First-principles data

Q: What does evGW@r2SCAN give for tetragonal ZrRb2Cl4Br2 (#87)?
A: The calculated widest gap near the Fermi level is 6.713 eV and the calculated gap between filled and empty levels is 6.713 eV.
As measured, ZrRb2Cl4Br2 (alloy, Fm-3m) has an optical gap of 3.78 eV (optical band gap).

Q: What does DD-RSH-CAM give for orthorhombic germanium disulphide (#43)?
A: The calculated widest gap near the Fermi level is 4.538 eV and the calculated gap between filled and empty levels is 4.538 eV.
As measured, GeS2 (phase not stated) has a band gap of 3.4 eV.

Task: estimate the PBE0 result for a neutral vacant O site (site 2 of 8) in monoclinic SnIn2Mg3O8 (#8) (periodic cell with 28 atoms) (remark: doubtful).
Answer: calculated widest gap near the Fermi level 1.805 eV

Q: What does GFN1-xTB (tight binding) give for hexagonal ordered W0.5Mo0.5S2 (#187) (remark: doubtful: it relaxed to a cell whose proportions differ from the given one's by over 8%)?
A: The calculated widest gap near the Fermi level is 0.933 eV and the calculated gap between filled and empty levels is 0.933 eV.
In the lab, W0.5Mo0.5S2 (alloy, P63/mmc) shows a band gap of 1.4 eV (photoluminescence at ambient conditions).

Q: What does HISS give for Ti substituting for In in In2Si2O7 (C2/m) (1 in 8) (remark: doubtful)?
A: The calculated widest gap near the Fermi level is 3.744 eV.

Q: What does PBEsol give for a neutral C-on-B antisite in tetragonal rubidium tetracyanoborate (#88) (periodic cell with 40 atoms)?
A: The calculated widest gap near the Fermi level is 4.736 eV and the calculated gap between filled and empty levels is 0.459 eV.

Task: estimate the r2SCAN+SOC result for a neutral Cd-on-Zn antisite (site 1 of 3) in monoclinic Zn3HgCd4Se8 (#8) (periodic cell with 32 atoms).
Answer: calculated widest gap near the Fermi level 0.760 eV and calculated gap between filled and empty levels 0.760 eV

Task: estimate the HSE06 result for Mg substituting for Ge in cristobalite-like germanium(IV) selenide (#122) (with 25% magnesium).
Answer: calculated widest gap near the Fermi level 1.579 eV and calculated gap between filled and empty levels 1.579 eV
Experimentally, undoped GeSe2 (amorphous) has an optical gap of 2.1 eV (298 K).

Task: estimate the HSE06+D3(BJ) result for Ta substituting for Zr in ZrBr2I2 (P-1) (1 in 6) (remark: doubtful).
Answer: calculated widest gap near the Fermi level 1.456 eV

Task: estimate the r2SCAN+D3(BJ)-ATM result for S substituting for P in orthorhombic MgBa2P2 (#72) (on 1 of 12 sublattice sites).
Answer: calculated widest gap near the Fermi level 0.952 eV and calculated gap between filled and empty levels 0.000 eV

Q: What does TM give for W substituting for Ti in baddeleyite-type titanium(IV) oxide (on 1 of 8 sublattice sites)?
A: The calculated widest gap near the Fermi level is 2.061 eV and the calculated gap between filled and empty levels is 0.033 eV.
In experiments on undoped TiO2 (anatase, I41/amd), the band gap is 3.2 eV (bulk).

Q: What does HISS give for LiSr2AgO4 (P4/mmm)?
A: The calculated widest gap near the Fermi level is 2.928 eV and the calculated gap between filled and empty levels is 2.928 eV.

Q: What does HSE06 give for monoclinic Ti3SiO8 (#8)?
A: The calculated widest gap near the Fermi level is 4.408 eV and the calculated gap between filled and empty levels is 4.408 eV.

Task: estimate the HSE06 result for a neutral Si-on-Sn antisite in rhombohedral SnGeSi12 (#160) (periodic cell with 56 atoms).
Answer: calculated widest gap near the Fermi level 0.690 eV and calculated gap between filled and empty levels 0.690 eV

Q: What does r2SCAN give for a neutral H interstitial in tetragonal Cd4SSeTe2 (#115) (periodic cell with 32 atoms)?
A: The calculated widest gap near the Fermi level is 0.983 eV and the calculated gap between filled and empty levels is 0.000 eV.

Task: estimate the HSE06 result for trigonal Pt2Sn2HfS10 (#156).
Answer: calculated widest gap near the Fermi level 1.004 eV and calculated gap between filled and empty levels 1.004 eV

Task: estimate the LDA result for triclinic Al7P4As3 (#1).
Answer: calculated widest gap near the Fermi level 1.361 eV and calculated gap between filled and empty levels 1.361 eV

Q: What does DD-RSH-CAM give for a neutral Cd-on-Mg antisite in monoclinic ZnCdMgO3 (#12) (periodic cell with 36 atoms)?
A: The calculated widest gap near the Fermi level is 3.422 eV and the calculated gap between filled and empty levels is 3.422 eV.

Q: What does HSE06+D3(BJ) give for In substituting for Ni in O1-NiO2 (P-3m1) (1 in 9)?
A: The calculated widest gap near the Fermi level is 1.179 eV, the calculated gap between filled and empty levels is 0.000 eV, the net spin moment of the cell is 1 μB and the largest spin moment on one atom is 0.202 μB.

Q: What does Hartree-Fock give for monoclinic OsRb2F2Br4 (#12)?
A: The calculated widest gap near the Fermi level is 10.14 eV and the calculated gap between filled and empty levels is 10.14 eV.

Q: What does r2SCAN give for Na substituting for Pb (next to 4 Se and 2 Te) in orthorhombic SnPb3Se3Te (#38) (on 1 of 12 sublattice sites)?
A: The calculated widest gap near the Fermi level is 0.354 eV and the calculated gap between filled and empty levels is 0.000 eV.

Task: estimate the HSE06 result for triclinic cobalt(II) pyroarsenate (#1) (remark: not the ground state).
Answer: calculated widest gap near the Fermi level 3.171 eV, calculated gap between filled and empty levels 3.171 eV and largest spin moment on one atom 2.738 μB

Q: What does HSE06 give for Zr substituting for vanadium in B-divanadium pentoxide (on 1 of 8 sublattice sites)?
A: The calculated widest gap near the Fermi level is 2.940 eV and the calculated gap between filled and empty levels is 0.000 eV.
Experimentally, undoped V2O5 (orthorhombic layered (Pmmn)) has an optical gap of 2.3 eV (single crystal, 300 K, transmission EELS).

Task: estimate the AM05 result for a neutral Al-on-Ga antisite in rhombohedral Al2GaSc2N5 (#166) (periodic cell with 40 atoms).
Answer: calculated widest gap near the Fermi level 1.018 eV and calculated gap between filled and empty levels 1.018 eV

Task: estimate the vdW-DF2 result for orthorhombic Zn3Mg4O7 (#44).
Answer: calculated widest gap near the Fermi level 2.521 eV and calculated gap between filled and empty levels 2.521 eV

Task: estimate the HSE06 result for orthorhombic PdRb2F2Cl2 (#65) (remark: doubtful).
Answer: calculated widest gap near the Fermi level 3.342 eV

Task: estimate the r2SCANh result for tetragonal Cu2Sr2SSeF2 (#99).
Answer: calculated widest gap near the Fermi level 2.636 eV and calculated gap between filled and empty levels 2.636 eV

Q: What does PBEsol give for Ba substituting for Ra in cubic LuRa2SbO6 (#225) (with 12.5% barium)?
A: The calculated widest gap near the Fermi level is 3.279 eV and the calculated gap between filled and empty levels is 3.279 eV.

Q: What does r2SCAN give for a neutral vacant P site in orthorhombic potassium difluorophosphate (#62) (periodic cell with 24 atoms) (remark: doubtful)?
A: The calculated widest gap near the Fermi level is 3.125 eV.

Task: estimate the RS-DDH result for zinc-blende beryllium telluride.
Answer: calculated widest gap near the Fermi level 2.816 eV and calculated gap between filled and empty levels 2.816 eV
Experimentally, it has a band gap of 2.8 eV (indirect).

Q: What does HSE06 give for Si substituting for Al (site 2 of 5) in Ga3Al5P5Sb3 (Pmm2) (1 in 10)?
A: The calculated widest gap near the Fermi level is 0.737 eV and the calculated gap between filled and empty levels is 0.000 eV.

Q: What does HSE06 give for a neutral S self-interstitial in triclinic Sr2B2S5 (#1) (periodic cell with 36 atoms)?
A: The calculated widest gap near the Fermi level is 3.598 eV and the calculated gap between filled and empty levels is 3.598 eV.